First-principles data

CaO, -1.5% [001] uniaxial strain / PBEsol (remark: without LO-TO splitting) / highest zone-center phonon frequency: 313 cm⁻¹ [experimental value: unstrained CaO (Fm-3m): highest zone-centre phonon = 295 cm⁻¹ (infrared dielectric response)]
tetragonal TiTaVAl$_{5}$ (P4/mmm) / PBEsol / elastic constant C33: 228.8 GPa / elastic constant C44: 104.4 GPa / Poisson's ratio (Hill average): 0.243
tetragonal ordered Cs$_{0.5}$Rb$_{0.5}$I (P4/mmm) / SCAN / volume: 54.4 Å³ per atom
PbMgSe2 (R-3m) / LDA / volume: 23.7 Å³ per atom
cubic BN (F-43m), under biaxial strain of +3% in the (110) plane / mBJ / mean electron effective mass: 0.41 electron masses
trigonal SrMg$_{2}$N$_{2}$ (P-3m1), +1.6% (0001) biaxial strain, out-of-plane dimension fixed / PBEsol / hole mass (harmonic mean over directions): 0.405 m_e / energy relative to the unstrained cell: 5.246 meV/atom / mean in-plane stress, positive in tension: 3.650 GPa
cubic CoW$_{2}$ (Fm-3m) / PET-OMat-S (machine-learned potential) (remark: without LO-TO splitting) / highest zone-center phonon frequency: 177 cm⁻¹
zinc-blende BP (F-43m) / PBEsol / shear modulus (Hill average): 164.0 GPa / Young's modulus (Hill average): 372.1 GPa / elastic constant C11: 346.7 GPa / elastic constant C12: 80.94 GPa / elastic constant C44: 188.9 GPa [experimental value: shear modulus = 136 GPa, Young's modulus = 324 GPa, C11 = 354 GPa (single crystal, picosecond interferometry at room temperature), C12 = 100 GPa (zincblende, 298 K, Brillouin scattering), C44 = 160 GPa (293 K)]
2H-SnS2 (P-3m1), +2% biaxial strain in the (0001) plane / GW (G0W0 from PBE) / computed smallest direct gap: 1.877 eV [experimental value: unstrained SnS2 (CdI2 type, P-3m1): smallest direct gap = 2.88 eV (single crystal, forbidden direct transitions, optical absorption)]
zinc-blende CdS (F-43m), at 8 GPa / Stillinger-Weber (force field) / volume: 22.2 Å³ per atom [experimental value: CdS (F-43m) at ambient pressure: volume = 24.81 Å³/atom (diffraction)]
YAg2In (Fm-3m) / PET-OMAD-S (machine-learned potential) / bulk modulus: 82 GPa
tetragonal Hf$_{2}$Si (I4/mcm) / LDA / formation energy: -0.79 eV per atom [experimental value: formation enthalpy = -190 kJ/mol (298 K)]
α-AlF3 (R-3c) / PET-OMAD-S (machine-learned potential) / bulk modulus: 37 GPa [experimental value: bulk modulus = 53.06 GPa (powder, 295 K, diamond-anvil X-ray diffraction)]
OsO2 (P42/mnm) / PBEsol / volume: 10.5 Å³ per atom [experimental value: volume = 10.75 Å³/atom (diffraction)]
trigonal ScInAlN$_{3}$ (P3m1) / r2SCAN / volume: 10.8 Å³ per atom
V3HfCN3 (P4mm) / GFN1-xTB (tight binding) / volume: 8.9 Å³ per atom
B2 CoAl (Pm-3m) / PBEsol / volume: 11.2 Å³ per atom
L12 YPt$_{3}$, under biaxial strain of -1% in the (001) plane / PET-OMAD-S (machine-learned potential) / lowest optical phonon at the zone centre (negative if imaginary): 121.5 cm⁻¹
scheelite SrWO4 (I41/a) / PET-OMAD-S (machine-learned potential) / volume: 14.4 Å³ per atom
AlB2-type TaB2 (P6/mmm), at 3 GPa / PBE / volume: 9.1 Å³ per atom [experimental value: TaB2 (P6/mmm) at ambient pressure: volume = 8.93 Å³/atom (diffraction)]
tetragonal GaAl$_{2}$As$_{3}$ (I-4m2) / PBEsol / volume: 22.9 Å³ per atom
rock salt SnAs (Fm-3m), at 3 GPa / WC / density of states within about 0.2 eV of the Fermi level: 0.308 states/eV per atom / mean Fermi velocity: 15.18 10⁵ m/s
trigonal Ti$_{2}$NbCN$_{2}$ (P3m1) / PET-OMat-S (machine-learned potential) (remark: without LO-TO splitting) / highest zone-center phonon frequency: 628 cm⁻¹
2H-LiNbS2 (P63/mmc) / r2SCAN+rVV10 / computed band gap: 0.82 eV